Calculated properties

PbInBaH (space group R3m, rhombohedral) by HSE06 => calculated band gap 0.0 eV
ilmenite-type zinc metasilicate (space group R-3, rhombohedral) by DD-r2SCANH with spin-orbit coupling => calculated band gap 7.5 eV
CaBa2Cl6 (space group P-62m, hexagonal) by HSE06 => calculated band gap 5.4 eV
copper(I) iodide (CuI) (space group Fm-3m, cubic) by r²SCAN => calculated band gap 0.0 eV [experiment: CuI (sphalerite, F-43m): band gap 3.06 eV (298 K)]
Ba2SeCl2 (space group I4/mmm, tetragonal) by HSE06 => calculated band gap 2.3 eV
La2SrS2F4 (space group I4/mmm, tetragonal) by r²SCAN => calculated band gap 2.2 eV
CsIO3 (space group Pmn21) by DD-r2SCANH with spin-orbit coupling => calculated band gap 5.2 eV [experiment: CsIO3 (R3m): band gap 4.2 eV (powder)]
GaAl3O6 (space group R3) by HSE06 => calculated band gap 6.8 eV [experiment: GaAl3O6 (alloy, R-3c): band gap 7.88 eV (film, XPS energy-loss onset)]
cesium strontium fluoride (CsSrF3) (space group Pm-3m, cubic) by r²SCAN => calculated band gap 7.2 eV
RbAuI4O12 (space group C2, monoclinic) by DD-r2SCANH with spin-orbit coupling => calculated band gap 4.4 eV [experiment: band gap 2.5 eV]
HgBaTeS (space group Cmc21, orthorhombic) by vdW-DF-cx => calculated band gap 0.8 eV
BaLa2PtO5 (space group P4/mbm) by r²SCAN => calculated band gap 2.7 eV
BiLiOTe (space group P3m1, trigonal) by HSE06 => calculated band gap 1.2 eV
TlSiH2Br (space group P21/m, monoclinic) by DD-RSH-CAM with spin-orbit coupling => calculated band gap 3.4 eV
rhombohedral lanthanum aluminate (space group R-3c, rhombohedral) by HSE06 => calculated band gap 5.3 eV [experiment: band gap 5.6 eV (perovskite)]
TaBe3BO7 (space group R3m, rhombohedral) by HSE06 => calculated band gap 5.4 eV
Zn2AlPS2 (space group Imm2) by HSE06 => calculated band gap 3.4 eV
FrLaO2 (space group P63/mmc) by HSE06 with spin-orbit coupling => calculated band gap 4.0 eV
Cu2ZnSiTe4 (space group I-4) by HSE06 => calculated band gap 1.3 eV [experiment: Cu2ZnSiTe4 (tetragonal, I-42m): band gap 1.47 eV]
LiGeAsTe3 (space group P3m1, trigonal) by HSE06 => calculated band gap 0.9 eV
Ga2SrBr5Cl (space group P212121, orthorhombic) by HSE06 => calculated band gap 4.5 eV
GaSbO4 (space group Pnc2) by HSE06 => calculated band gap 3.2 eV
In2BaTe4 (space group I-4, tetragonal) by HSE06 => calculated band gap 1.8 eV
La2Si6O15 (space group P63/m) by HSE06 => calculated band gap 6.9 eV